First-principles data

Calculations on intermetallic Ti<sub>2</sub>CuAl (Cmmm) with rSCAN yield a N(E) within ~0.4 eV of E<sub>F</sub> of 0.902 states/eV per atom.

With PBE+D3(BJ), we obtain for zirconium titanium sulfide (ZrTiS<sub>6</sub>) (Pm) an average distance from Ti to its 8 nearest neighbors of 2.529 Å and an average distance from Zr to its 8 nearest neighbors of 2.605 Å.

In experiments on bulk Cs2SnCl6 (vacancy-ordered double perovskite, Fm-3m), the band gap is 3.9 eV. With HSE06@PBE, we obtain for the (110) face of vacancy-ordered double perovskite cesium hexachlorostannate(IV) (Fm-3m) (d<sub>slab</sub> = 14.6 Å) a calculated direct band gap of 4.035 eV.

Calculations on a substitutional F impurity at the N site (next to 4 Hf, 1 Nb and 1 Zr) in hafnium zirconium niobium nitride (Hf<sub>2</sub>ZrNbN<sub>4</sub>) (Cmmm) (substituted fraction x = 1/16) with PBEsol yield a N(E) within ~0.4 eV of E<sub>F</sub> of 0.349 states/eV per atom.

Calculations on a substitutional P impurity at the Ge site (site 7 of 8) in Pb<sub>3</sub>Ge<sub>8</sub>C (Pm) (P doping level: 12.5%) with r²SCAN yield a N(E) within ~0.4 eV of E<sub>F</sub> of 0.315 states/eV per atom.

Calculations on tin germanide (Sn<sub>3</sub>Ge<sub>5</sub>) (Amm2) with PBE yield an a of 4.324 Å, a b lattice parameter of 8.610 Å, a lattice parameter c of 12.29 Å, a volumetric mass density of 5.223 g/cm^3, an average nearest-neighbor distance of 2.596 Å and an average distance from Sn to its 4 nearest neighbors of 2.716 Å.

Calculations on the (11-20) surface of BaCd2SbBi (P3m1) (7.4 Å film) with PBE yield an average nearest-neighbor distance of 3.021 Å, a film thickness (nucleus to nucleus) of 5.479 Å and a shortest nearest-neighbor distance of 2.874 Å.

Experiment gives SiC (6H, P63mc) a work function of 4.7 eV (300 K, n-type). Calculations on the (10-10) face of silicon carbide (P6<sub>3</sub>/mmc) (d<sub>slab</sub> = 9.9 Å) with PBE yield a WF of 6.0 eV.

With optB86b-vdW, we obtain for the (010) face of tantalum(V) oxide (Pmmn) (d<sub>slab</sub> = 6.6 Å) an ionization energy of 5.8 eV.

With WC, we obtain for a substitutional C impurity at the O site in rutile hafnium dioxide (P4<sub>2</sub>/mnm) (substituted fraction x = 1/16) (remark: doubtful: it includes the strain energy of another functional's geometry) a ΔE<sub>sub</sub> of 9.5 eV.

Calculations on the (11-20) face of gallium sesquisulfide (R-3c) (d<sub>slab</sub> = 9.3 Å) with PBE yield a CBM depth below vacuum of 5.6 eV.

With PBE, we obtain for an ultrathin sheet of rucklidgeite (PbBi<sub>2</sub>Te<sub>4</sub>) (R-3m) (1 monolayer) an ionization energy of 4.6 eV.

Calculations on the (10-10) face of strontium silver antimonide (SrAg<sub>4</sub>Sb<sub>2</sub>) (R-3m) (d<sub>slab</sub> = 5.4 Å) with r²SCAN yield a WF of 4.0 eV.

With PBEsol, we obtain for cubic magnesium stannide a N(E) within ~0.4 eV of E<sub>F</sub> of 0.126 states/eV per atom.

With r²SCAN, we obtain for a neutral H interstitial in ZnTe (F-43m) (32-atom cell) (remark: doubtful) a net spin magnetization integrated over the cell of 0.485 μB and a maximum site-projected spin moment of 0.120 μB.

Calculations on Cd substituting for In in α′-Ag3In (Pm-3m) (1 in 8) with PBEsol yield an a of 4.136 Å, an average bond length at the dopant site (12 nearest neighbors) of 2.919 Å and a relative change in mean atomic volume of -0.139 %.

With LDA, we obtain for a sheet of Bi3SbSe2Te4 (Pm) (2 layers) (remark: doubtful) a CBM depth below vacuum of 4.8 eV.

With PBE, we obtain for the (010) face of Cu<sub>2</sub>ClI (Pmc2<sub>1</sub>) (d<sub>slab</sub> = 14.0 Å) an ionization energy of 5.0 eV.

With rev-vdW-DF2, we obtain for an ultrathin sheet of Mo<sub>2</sub>S<sub>3</sub>Te (Cm) (1 monolayer) an effective mass of electrons of 0.57 mₑ.

With HSE06@PBE, we obtain for PbPTe<sub>3</sub> (R-3) a calculated direct band gap of 1.499 eV.

Calculations on an ultrathin sheet of tungsten disulphide with LDA yield an a of 3.122 Å and a distance between the outermost atomic planes of 3.119 Å.

With PBE+D3(BJ), we obtain for an ultrathin sheet of tantalum(IV) sulfide (R-3m) (number of layers: 3) a cleavage energy of 0.6 J/m².

Calculations on a neutral Al-on-Ni antisite defect in intermetallic NiAl<sub>4</sub> (C2/m) (30-atom supercell, Ni-rich conditions) with PBEsol (remark: doubtful) yield a formation energy of 1.3 eV.

Calculations on the (100) surface of LiGaS2 (Pna21) (16.4 Å film) with r²SCAN (remark: doubtful: it includes the strain energy of another functional's geometry) yield a surface energy per unit area of 0.6 J/m².

Experiment gives bulk Si (diamond cubic, Fd-3m) a band gap of 1.12 eV (300 K, absorptance spectroscopy with Tauc analysis). With HSE06, we obtain for the (001) face of silicon (C2/m) (slab thickness 17.4 Å, H-passivated) a calculated energy band gap of 1.4 eV.

Calculations on RbKNiF6 (F-43m) with SevenNet-l3i5 (machine-learned potential) yield an arithmetic mean of the Voigt and Reuss shear moduli of 5.85 GPa, a Young's modulus (Voigt–Reuss–Hill average) of 15.90 GPa, a maximum zone-centre phonon frequency ω<sub>max</sub> of the modelled cell of 512.5 1/cm and a mixing energy relative to K<sub>2</sub>NiF<sub>6</sub> and Rb<sub>2</sub>NiF<sub>6</sub> in the Fm-3m structure of 3.666 meV/atom.

With PBE+D3(BJ), we obtain for In<sub>2</sub>Al<sub>3</sub>Ga<sub>3</sub>N<sub>2</sub>As<sub>6</sub> (C2) (remark: doubtful: it includes the strain energy of another functional's geometry) a mixing energy relative to InGa<sub>3</sub>NAs<sub>3</sub> and InAl<sub>3</sub>NAs<sub>3</sub> in the Pmm2 structure of 1.436 meV/atom.

With PET-OMat-S (machine-learned potential), we obtain for intermetallic Rh<sub>2</sub>NiPtPb<sub>8</sub> (P422) an E<sub>f</sub> of 0.0 eV per atom.

With HSE06@PBE, we obtain for the (11-20) face of InAlPAs (R3m) (d<sub>slab</sub> = 4.1 Å) an ionization energy of 5.9 eV.

Calculations on PbCdSSe (R3m) with PBE0@PBE yield a calculated direct band gap of 2.627 eV.

Calculations on W2MoVS8 (Pmm2) with PBE+D3(BJ) yield an a of 3.150 Å, a b lattice parameter of 11.91 Å and a lattice parameter c of 5.461 Å.

Calculations on breithauptite (NiSb) (P63/mmc) with PBEsol yield a N(E) within ~0.4 eV of E<sub>F</sub> of 0.623 states/eV per atom.